DFT results

| crystal | symmetry | system | method | remark | result | lab value |
|---|---|---|---|---|---|---|
| PdZr2N | P63/mmc, no. 194 | - | PET-MAD-S 1.6 (machine-learned potential) | - | lowest q = 0 optical phonon frequency ν_opt (minus sign if imaginary) 43.57 cm-1 | - |
| Bi2Cd2Sr | C2/m, no. 12 | same cell size and shape as SrZn2Bi2 | PET-MAD-S 1.6 (machine-learned potential) | - | lowest q = 0 optical phonon frequency ν_opt (minus sign if imaginary) 42.75 cm-1 | - |
| scheelite-type LuVO4 | I41/a | - | LDA | - | calculated direct band gap 2.495 eV | LuVO4 (I41/amd): band gap = 3.76 eV (optical absorption) |
| ordered AlP0.5As0.5 | P-4m2, no. 115 | pressurized to 2 GPa | MS0 | - | volume 21.3 Å3/atom | - |
| NiAs-type magnesium selenide | P63/mmc, no. 194 | - | SOGGA11-X | - | calculated band-gap energy 5.16 eV | MgSe (zincblende, F-43m): band gap = 4.0 eV |
| ordered Ge0.75Sn0.25O2 | Pmmm, no. 47 | - | WC | - | volume 10.5 Å3/atom | - |
| SrPdZn4 | F-43m | - | PBEsol | - | formation energy from the elements -0.29 eV/atom | - |
| TiSe2 (titanium diselenide) | Fd-3m, no. 227 | - | CHGNet 0.3.0 (machine-learned potential) | - | lowest q = 0 optical phonon frequency ν_opt (minus sign if imaginary) 27.62 cm-1 | - |
| B2AsN | P-4m2 | at 4 GPa | PET-OMat-S (machine-learned potential) | - | volume 9.5 Å3/atom | - |
| Sn2Au2Ba | P21/m, no. 11 | - | PET-OMat-S (machine-learned potential) | without LO-TO splitting | highest Γ-point phonon frequency 138 cm-1 | - |
| CdLiRbS2 | I-4m2, no. 119 | - | PBEsol | - | lowest q = 0 optical phonon frequency ν_opt (minus sign if imaginary) 52.05 cm-1; relative permittivity ε_r (electronic contribution, averaged over directions) 4.619; static refractive index n(0) averaged over directions 2.149 | - |
| AlSrNaH6 | F-43m, no. 216 | shear strain of +4.5% between the [001] and [110] directions | HSE06 | - | calculated band-gap energy 3.62 eV | - |
| ordered Ba0.5Sr0.5AlGaO4 | P-3, no. 147 | +0.5% (0001) biaxial strain | PBEsol | - | lowest q = 0 optical phonon frequency ν_opt (minus sign if imaginary) 48.35 cm-1; relative permittivity ε_r (electronic contribution, averaged over directions) 3.322; static refractive index n(0) averaged over directions 1.823; refractive index difference n_e − n_o -0.054 | - |
| L12 titanium trialuminide | - | - | HISS+SOC | without LO-TO splitting | highest Γ-point phonon frequency 364 cm-1 | - |
| LiCdGaTe3 | Cm | - | TPSSh | - | calculated band-gap energy 1.55 eV | - |
| Al2CdGeSbAs3 | Cm, no. 8 | - | LDA | - | harmonic average of the effective mass of holes over crystal directions 0.138 m_0; G_Hill 34.36 GPa; VRH-averaged elastic modulus E 87.64 GPa; maximum zone-centre vibrational frequency of the computational cell 349.3 cm-1; Hill-averaged Poisson ratio 0.276; polycrystalline longitudinal sound velocity 4.737 km/s | - |
| ordered Cd0.2Zn0.8S0.8Te0.2 | R3m, no. 160 | - | r2SCAN | - | volume 22.4 Å3/atom | - |
| PdSc3N | I4/mcm, no. 140 | - | r2SCAN | - | crystal density 5.106 g/cm3; mean nearest-neighbour distance 2.323 angstrom; cell length a 6.153 angstrom; cell length c 8.772 angstrom; average distance from the N site to its 6 nearest neighbors 2.217 angstrom | - |
| Pd4S3O | I-42m, no. 121 | - | r2SCAN | - | formation energy from the elements -0.48 eV/atom | - |
| HfSc2SrO6 | R3, no. 146 | - | PBEsol | - | volume 12.7 Å3/atom | - |
| V5Cr | Cmmm | - | PET-OMat-S (machine-learned potential) | - | formation energy from the elements -0.02 eV/atom | - |
| MgK2H3F | Immm, no. 71 | +2% biaxial strain in (001), no Poisson relaxation | PBEsol | - | strain-induced change in total energy 2.873 meV per atom; average in-plane stress (σ_xx + σ_yy)/2 (tensile > 0) 1.422 GPa | - |
| Y3MgN | Pmmm, no. 47 | - | PBEsol | - | incompressibility 62 GPa | - |
| Ag8SF6 | R-3, no. 148 | +1% (10-10) biaxial strain | PET-MAD-S 1.6 (machine-learned potential) | without LO-TO splitting | highest Γ-point phonon frequency 348 cm-1 | - |